Calculated properties

Task: estimate the PBE result for MnFeNi6 (P4/mmm) ((001)-plane biaxial strain: +1.5%).
Answer: near-Fermi-level density of states (DOS, window half-width ≈ 0.2 eV) 0.723 states/eV per atom, near-E_F spin polarization -43.72 %, maximum atom-resolved spin moment 3.391 Bohr magnetons, total energy per atom referenced to zero strain 3.388 meV per atom and mean in-plane stress (negative in compression) 3.247 GPa

Task: estimate the PBEsol result for YTaO4 (I-4m2).
Answer: direction-averaged hole mass m_h (harmonic mean) 2.883 mₑ

Task: estimate the PBE+D3(BJ) result for InVP2Cl2 (Pm) (remark: doubtful: the gap is so narrow that the bands may be inverted).
Answer: direction-averaged hole mass m_h (harmonic mean) 0.577 mₑ

Task: estimate the PBE+U result for Mn2Ni2Ir2O9 (P-3c1).
Answer: magnetic moment 0.67 μ_B/atom

Task: estimate the SevenNet-l3i5+D3(BJ) (machine-learned potential) result for ordered In0.5Ga0.5Sb (P3m1) (remark: without LO-TO splitting).
Answer: top zone-centre optical mode 191 cm⁻¹

Q: What does revPBE give for LiAgIn2 (F-43m)?
A: The near-Fermi-level density of states (DOS, window half-width ≈ 0.2 eV) is 0.296 states/eV per atom and the mean Fermi speed is 10.62 10⁵ m/s.

Q: What does LDA give for BiSc2AlO6 (R3) (remark: doubtful: it includes the strain energy of another functional's geometry)?
A: The ΔE_f is -3.15 eV atom⁻¹.

Q: What does PW91 give for MnRu2NiAl4 (Cmmm) (remark: doubtful: it includes the strain energy of another functional's geometry)?
A: The ΔE_f is -0.58 eV atom⁻¹.

Q: What does HSE06@PBE give for NaCl?
A: The computed min. direct gap is 6.495 eV.
In experiments on it, the band gap is 8.9 eV.

Q: What does GFN1-xTB (tight binding) give for ordered AlP0.2As0.8 (R3m) ((0001)-plane biaxial strain: +1%)?
A: The volume per atom is 21.9 Å^3/atom.

Q: What does PW91 give for HfSn3O8 (Pm)?
A: The computed min. direct gap is 2.216 eV.

Task: estimate the PBE result for Rb2PtS2 (Immm) ((001)-plane biaxial strain: +1.5%).
Answer: lattice parameter along the a axis 3.744 Å, unit-cell edge length b 7.486 Å, c-axis lattice parameter 9.943 Å, theoretical density 5.126 g/cm³, mean nearest-neighbor separation 2.815 Å and shortest S–neighbor distance in the first coordination shell 2.410 Å
When Rb2PtS2 (Immm) is measured, a = 3.64, b = 7.33, c = 9.87 Å (diffraction, on the paper's own axes).